| crystal | symmetry | case | experimental value | functional | remark | result |
|---|---|---|---|---|---|---|
| hexagonal CdTe | - | (10$\bar{1}$0) face, 16.2 Å film | CdTe (F-43m): electron affinity = 4.28 eV (p-type) | PBE | - | E$_{vac}$ − E$_{CBM}$ 4.2 eV |
| monoclinic BiO$_{4}$Sb | - | - | volume = 12.86 Å³/atom (293 K, diffraction) | SevenNet-0 (machine-learned potential) | - | atomic volume 14 A^3/atom |
| W2GeSi3 | Amm2 | - | - | PBEsol | doubtful | electronic density of states near the Fermi level (within about 0.2 eV) 0.115 states/eV per atom |
| In2GaN3 | Cmc21 | (100) surface, 5.2 Å film | - | LDA | - | E$_{vac}$ − E$_{CBM}$ 5.0 eV |
| titanium molybdenum nitride TiMoN$_{2}$ | P$\bar{6}$ | substitutional Bi on the Mo site (site 1 of 3), 1 in 9 | - | SCAN | doubtful: it includes the strain energy of another functional's geometry | substitutional energy 5.9 eV |
| yttrium scandium nitride YScN$_{2}$ | P4/nmm | (100) face, 10.1 Å film | - | SCAN | - | ionization potential (IP) 3.1 eV |
| S$_{2}$Se$_{4}$Sn$_{3}$ | Cm | 2D form, 1 layer | - | LDA | doubtful | effective mass of electrons 0.30 m_0 |
| tetragonal Sb2O2BrI | #99 | - | - | RPBE+D3 | doubtful | directionally averaged hole effective mass (harmonic mean) 0.578 m_0 |
| lithium silver chloride LiAgCl$_{2}$ | R3m | (11$\bar{2}$0) face, 4.0 Å film | - | vdW-DF-cx | - | E$_{vac}$ − E$_{CBM}$ 3.0 eV |
| CoGeRuSi | P2$_{1}$ | - | - | SevenNet-l3i5 (machine-learned potential) | - | K$_{0}$ 190 GPa |
| Br$_{3}$ClNa$_{4}$ | Pm$\bar{3}$m | - | - | PBE | - | K$_{0}$ 20 GPa |
| Y2ScGaAlN5 | Cm | - | - | PBE | - | directionally averaged hole effective mass (harmonic mean) 0.490 m_0 |
| rock-salt CHf | Fm$\bar{3}$m | (001) face, 4.6 Å film | CHf (Fm-3m): work function = 4.63 eV | rVV10 | - | vacuum work function 3.3 eV |
| cobalt tungsten molybdenum silicide CoWMo$_{2}$Si$_{8}$ | Immm | - | - | r2SCAN | doubtful: the cell and its end members may not have kept one structure | energy of mixing ΔE$_{mix}$ (reference states: WMoSi$_{4}$ and CoMoSi$_{4}$, both in space group Cmmm) -3.979 meV per atom |
| lead tin telluride PbSnTe$_{2}$ | R$\bar{3}$m | (11$\bar{2}$0) face, 8.9 Å film | - | WC | - | computed lowest direct band-gap energy E$_{dir}$ 0.657 eV |
| zirconium silicide Zr$_{2}$Si | I4/mcm | substitutional Zn on the Si site, 1 in 8 | - | PBE | - | electronic density of states near the Fermi level (within about 0.4 eV) 0.664 states/eV per atom |
| Ge$_{4}$Si | Imma | - | Ge0.8Si0.2 (alloy, Fd-3m): band gap = 0.86 eV (single crystal) | SCAN | - | computed maximum bandgap in the neighbourhood of the Fermi energy 0.477 eV; computed HOMO-LUMO gap 0.477 eV |
| tetragonal scheelite BiO$_{4}$V | - | (001) face, 11.6 Å film | - | PBEsol | - | E$_{vac}$ − E$_{CBM}$ 5.1 eV |
| spinel In$_{2}$O$_{4}$Zn | Fd$\bar{3}$m | - | - | HSEsol | - | computed maximum bandgap in the neighbourhood of the Fermi energy 2.614 eV; computed HOMO-LUMO gap 2.614 eV |
| V-Ir compound VIr$_{3}$ | I4/mmm | (100) face, 3.8 Å film | - | r2SCAN | - | vacuum work function 5.0 eV |
| indium gallium oxide In$_{3}$GaO$_{6}$ | R3 | neutral antisite Ga on the In sublattice (site 1 of 3), 40-atom cell, from the pure elements | - | PBEsol | - | ΔE$_{f}$ -0.3 eV |
| RuO2 | P42/mnm | (001) surface, 6.2 Å film | RuO2 (P42/mnm): work function = 4.8 eV | r2SCAN | - | vacuum work function 4.6 eV |
| Ti-Nb-Mo compound TiNb$_{2}$Mo$_{4}$ | Cm | substitutional Hf on the Nb site (14-fold site), 1 in 8 | - | r²SCAN+SOC | - | electronic density of states near the Fermi level (within about 0.4 eV) 0.797 states/eV per atom |
| Nb2W2Mo | C2/m | - | - | PBE | - | shortest interatomic distance 2.761 angstrom |
| aluminum indium oxide AlInO$_{3}$ | P6$_{3}$/mmc | (10$\bar{1}$0) face, 5.6 Å film | - | r2SCAN | - | surface energy 1.0 J/m² |
| tantalum sulfide Ta$_{2}$S$_{5}$ | C2/m | 2D form, 2 layers | - | PBE+D3(BJ) | - | ionization potential (IP) 5.9 eV |
| hexagonal delafossite CuO$_{2}$Sc | - | neutral O-site vacancy, 32-atom cell, from the pure elements | - | MACE-MPA-0+D3(BJ) (machine-learned potential) | - | ΔE$_{f}$ 5.5 eV |
| CHf$_{2}$N | P4/mmm | - | - | r2SCAN | doubtful: it includes the strain energy of another functional's geometry | energy of mixing ΔE$_{mix}$ (reference states: HfC and HfN, both in space group Fm$\bar{3}$m) -74.99 meV per atom |
| L12-ordered Fe$_{3}$Pt | - | (111) face, 8.5 Å film | - | r2SCAN | - | total magnetic moment per atom 2.3 μ_B/atom |
| Ti | Fm$\bar{3}$m | (001) face, 6.2 Å film | Ti (phase not stated): mean surface energy = 1.69 J/m² (solid-vapor, at the melting point) | MEAM (force field) | - | surface energy 2.5 J/m² |
| GeN$_{8}$Si$_{3}$Zr$_{2}$ | R3m | - | - | PBEsol | - | effective mass of electrons 0.22 m_0 |
| CuPt-ordered InGaP2 | R3m | neutral In-on-P antisite (next to 1 Ga and 3 In), 28-atom cell | - | PBE | - | total magnetic moment per cell 0.000 Bohr magnetons; largest atomic spin magnetic moment 0.000 Bohr magnetons |